1. rutile (titania), (100) facet, t_film = 6.9 Å: PBEsol VBM depth below vacuum 7.82 eV [measured: TiO2 (P42/mnm): ionisation energy = 8.2 eV ((110) face)]
2. GeSi2N4(100) (space group P2_1/m), t_film = 13.5 Å: RPBE+D3 VBM depth below vacuum 6.69 eV